{"formula": "SnPd", "sg": "Pm3̄m", "xc": "DFT-PBEsol", "atomic volume [Å³ per atom]": 18.2, "experimental value": "SnPd (Pnma): volume = 18.74 Å³/atom (diffraction)"}
{"formula": "delafossite AgLuO₂", "sg": "R3̄m", "case": "ε_[112̄0] = +0.5%, uniaxial", "xc": "DFT-PBEsol", "atomic volume [Å³ per atom]": 15.5}
{"formula": "YFe5", "sg": "P6/mmm", "case": "-3% biaxial strain in the (0001) plane", "xc": "SevenNet-0 (machine-learned potential)", "atomic volume [Å³ per atom]": 13.8, "experimental value": "unstrained YFe5 (P6/mmm): volume = 13.90 Å³/atom (diffraction)"}
{"formula": "WTiS2Se2", "sg": "P-6m2", "xc": "PBE+D3(BJ)", "atomic volume [Å³ per atom]": 19.1}
{"formula": "ordered Hf₀.₅Zr₀.₅Se₂", "sg": "I4̄m2", "case": "ε_[001] = -3%, uniaxial", "xc": "PET-OMat-S+D3(BJ) (machine-learned potential)", "atomic volume [Å³ per atom]": 24.6}
{"formula": "Ni3Cu3Sn2", "sg": "Pm", "case": "-1% uniaxial strain along [100]", "xc": "DFT-PBEsol", "atomic volume [Å³ per atom]": 13.0}
{"formula": "WHfO₅", "sg": "Pmn2₁", "case": "biaxial ε_∥ = +0.5%, (010) plane", "xc": "DFT (LDA)", "atomic volume [Å³ per atom]": 13.9}
{"formula": "ordered Sr₀.₅Ca₀.₅ZrO₃", "sg": "I4̄2m", "xc": "SevenNet-l3i5 (machine-learned potential)", "atomic volume [Å³ per atom]": 14.0}
{"formula": "MoSeTe", "sg": "P3m1", "xc": "PBE+D3(BJ)", "atomic volume [Å³ per atom]": 21.9}
{"formula": "Ba2SrCaTi4O12", "sg": "I4/mmm", "case": "-2% biaxial strain in the (110) plane", "xc": "PET-OMAD-S (machine-learned potential)", "atomic volume [Å³ per atom]": 11.7}
{"formula": "VTiO₄", "sg": "P2₁/m", "case": "ε_[010] = -1%, uniaxial", "xc": "DFT-PBEsol", "atomic volume [Å³ per atom]": 15.8}
{"formula": "ordered Mg₀.₂Zn₀.₈O", "sg": "R3m", "case": "biaxial ε_∥ = -0.5%, (0001) plane", "xc": "SevenNet-0 (machine-learned potential)", "atomic volume [Å³ per atom]": 12.3}
{"formula": "L12 Ni3Ge", "sg": "Pm-3m", "case": "at 2 GPa", "xc": "AM05", "atomic volume [Å³ per atom]": 10.9}
{"formula": "WNbTe₄", "sg": "P6̄m2", "case": "ε_[11̄00] = +1.2%, uniaxial", "xc": "rev-vdW-DF2", "atomic volume [Å³ per atom]": 26.1}
{"formula": "NbBiTe₄", "sg": "P2₁/m", "case": "P = 1 GPa", "xc": "PBE+D3(BJ)", "atomic volume [Å³ per atom]": 27.6}
{"formula": "cubic PbKCl₃", "xc": "PET-OMAD-S (machine-learned potential)", "atomic volume [Å³ per atom]": 35.1}